compound & symmetry & case & theory & remark & result & expt. \\
\hline
BN (boron nitride) & P-6m2, No. 187 & +4.5% biaxial strain in the (0001) plane, other dimensions held & r²SCAN+rVV10 & without LO-TO splitting & highest zone-center phonon 1133 cm⁻¹ & unstrained BN (hexagonal, AA' stacking, P63/mmc): highest zone-centre phonon 1366 cm⁻¹ (Raman spectroscopy) \\
MnSnO3 & R3c & -2% biaxial strain in the (0001) plane & PBEsol & - & volume 11.5 Å³ per atom & unstrained MnSnO3 (R-3): volume 12.02 Å³/atom (diffraction) \\
WFeCu2Sb2 & P4mm & - & PBEsol & - & magnetic moment 0.00 μB per atom & - \\
CoPd3Ge2Si2 & Pm & at 3 GPa & r2SCAN & - & lattice constant a 5.592 Å; lattice constant b 3.364 Å; lattice constant c 6.090 Å; density 8.402 g/cm³; mean distance to the nearest neighbour 2.386 Å; shortest distance from Si to its first shell of neighbours 2.306 Å & - \\
L12 Pt3In & Pm-3m & - & PBE & - & elastic constant C44 85.26 GPa; Poisson's ratio (Hill average) 0.346; longitudinal speed of sound in a polycrystal 4.074 km/s; transverse speed of sound in a polycrystal 1.974 km/s; elastic Debye temperature 258.4 K & Debye temperature 272 K (Cu3Au type, calorimetric, extrapolated to 0 K) \\
Sr2ZrRuO6 & P4/mbm & -1% uniaxial strain along [110] & LDA & - & lattice constant a 5.511 Å; lattice constant c 8.104 Å; density 6.256 g/cm³; mean distance to the nearest neighbour 2.095 Å; shortest distance from Zr to its first shell of neighbours 2.027 Å; longest distance from Zr to its first shell of neighbours 2.068 Å & - \\
Nb (niobium) & Im-3m, No. 229 & at 10 GPa & PBEsol & - & volume 16.7 Å³ per atom & Nb (Im-3m) at ambient pressure: volume 18.56 Å³/atom (diffraction) \\
Ir2Pd2GeSi & P3m1, No. 156 & +1.5% biaxial strain in the (10-10) plane & PBE & - & lattice constant c 6.294 Å; density 12.56 g/cm³; mean distance to the nearest neighbour 2.462 Å; shortest distance from Ge to its first shell of neighbours 2.456 Å; longest distance from Ge to its first shell of neighbours 2.578 Å; strain normal to the (10-10) plane -1.739 % & - \\
Pb2HfTiO6 & I4mm & at 5 GPa & r2SCAN & without LO-TO splitting & highest zone-center phonon 851 cm⁻¹ & - \\
CdSbS2Br & C2/m, No. 12 & - & PBE & - & formation energy -0.55 eV per atom & - \\
rhombohedral bismuth & - & - & PBEsol & - & highest zone-centre vibration of the computed cell 96.66 cm⁻¹ & - \\
NbMo2CrN4 & P2/m, No. 10 & - & SCAN & - & density of states within about 0.2 eV of the Fermi level 0.518 states/eV per atom & - \\
Al6P4SbAs & Pm & - & PET-MAD-S 1.6+D3(BJ) (machine-learned potential) & - & bulk modulus 73 GPa & - \\
Ti2NbN3 & P-3m1 & - & PBEsol & - & density of states within about 0.2 eV of the Fermi level 0.455 states/eV per atom & - \\
LiCl (lithium chloride) & P63mc, No. 186 & at 1 GPa & LDA & - & calculated band gap 5.90 eV & LiCl (NaCl structure, Fm-3m) at ambient pressure: band gap 9.4 eV \\
Ge4Te3S & - & sheet, +2.4% biaxial strain in its plane & PBE & - & mean distance to the nearest neighbour 2.579 Å; height between the outermost atoms 2.993 Å; shortest distance from Ge to its first shell of neighbours 2.403 Å; longest distance from Ge to its first shell of neighbours 3.290 Å & - \\
cubic indium phosphide & F-43m, No. 216 & - & GW (G0W0@PBE) & - & calculated band gap 1.02 eV & band gap 1.35 eV (sphalerite, at Γ) \\
SnGe5Si2 & P3m1, No. 156 & P3m1 order with 20% unlike pairs & GFN1-xTB (tight binding) & - & density of states within about 0.4 eV of the Fermi level 0.106 states/eV per atom & - \\
Li2NiH4 & I4/mmm, No. 139 & on the lattice of Li2PdH4 & PBEsol & - & hole mass (harmonic mean over directions) 2.722 m_e; shear modulus (Hill average) 13.55 GPa; Young's modulus (Hill average) 33.47 GPa; elastic constant C11 69.44 GPa; elastic constant C12 0.46 GPa & - \\
MnFePdNi9 & P4mm, No. 99 & - & PBE & - & magnetic moment 1.01 μB per atom & - \\
W3Nb2 & C2/m, No. 12 & - & PET-MAD-S 1.6 (machine-learned potential) & - & formation energy -0.04 eV per atom & - \\
NbSSe & P-6m2, No. 187 & -3% uniaxial strain along [0001] & PBE+D3(BJ) & - & volume 18.8 Å³ per atom & - \\
δ-HAlO2 & Pmn21, No. 31 & at 10 GPa & HSE06@PBE & - & calculated smallest direct gap 8.230 eV & - \\
gray selenium (Se) & - & +2.4% biaxial strain in the (0001) plane, other dimensions held & PBE+D3(BJ) & - & hole mass (harmonic mean over directions) 0.282 m_e; energy relative to the unstrained cell 3.209 meV/atom; mean in-plane stress, positive in tension 0.886 GPa & unstrained Se (trigonal, P3121): hole mass 1.4 m_e (density-of-states) \\